We ran PBE on Li2TaNbS6 (R3) (+1% biaxial strain in the (0001) plane) and found that its volume is 19.7 Å³/atom.
We ran r2SCAN on Cs (Fm-3m) (remark: doubtful) and found that its volume is 122.8 Å³/atom. In experiments on Cs (Im-3m), the volume is 110.45 Å³/atom (5 K, diffraction).
When Ni₃Ir (Pmm2) is calculated with BLYP, the volume is 12.7 Å³/atom.
When SnSSe (P-3m1) (+0.5% biaxial strain in the (0001) plane) is calculated with PBE+D3(BJ), the volume is 24.1 Å³/atom.
When ThPb (I41/amd) is calculated with PET-MAD-S 1.6 (machine-learned potential), the volume is 30.4 Å³/atom. Experimentally, it has a volume of 29.15 Å³/atom (diffraction).
We ran SevenNet-l3i5+D3(BJ) (machine-learned potential) on Sc₂YTiO₆ (R32) (at 5 GPa) and found that its volume is 11.7 Å³/atom.
We ran PET-OMAD-S (machine-learned potential) on Ru₃Co₃MoW (P6̄m2) (at 5 GPa) and found that its volume is 12.4 Å³/atom.
When ordered Ta₀.₂₅Nb₀.₇₅N (P3m1) is calculated with PET-OMAD-S (machine-learned potential), the volume is 12.8 Å³/atom.
When BiNbLi₂O₆ (R3) (R3 site ordering, fraction of unlike pairs = 50%) is calculated with PBE, the volume is 12.4 Å³/atom.
When LiMg2Sn (Cm) is calculated with LDA, the volume is 20.6 Å³/atom.
When hafnium germanate (HfGeO₄) (Pmn2₁) (under biaxial strain of +1.6% in the (001) plane) is calculated with PBEsol, the volume is 17.8 Å³/atom. Experiment gives unstrained HfGeO4 (I41/a) a volume of 10.34 Å³/atom (diffraction).
We ran rVV10 on AlBP₂ (P3̄m1) and found that its volume is 14.3 Å³/atom.
When Zn₃Cd₂Mg₂O₇ (R3m) is calculated with SevenNet-0+D3(BJ) (machine-learned potential), the volume is 13.3 Å³/atom.
When ordered Mo₀.₅W₀.₅S₂ (P6̄m2) (under biaxial strain of +1% in the (0001) plane) is calculated with PBE+D3(BJ), the volume is 17.6 Å³/atom.
We ran MACE-MPA-0 (machine-learned potential) on zinc metasilicate (ZnSiO₃) (R32) (+3% [112̄0] uniaxial strain) and found that its volume is 9.3 Å³/atom. Experimentally, unstrained ZnSiO3 (C2/c) has a volume of 11.05 Å³/atom (diffraction).
When W3NbS7Se (P3m1) (-1% biaxial strain in the (0001) plane) is calculated with PBE+D3(BJ), the volume is 17.7 Å³/atom.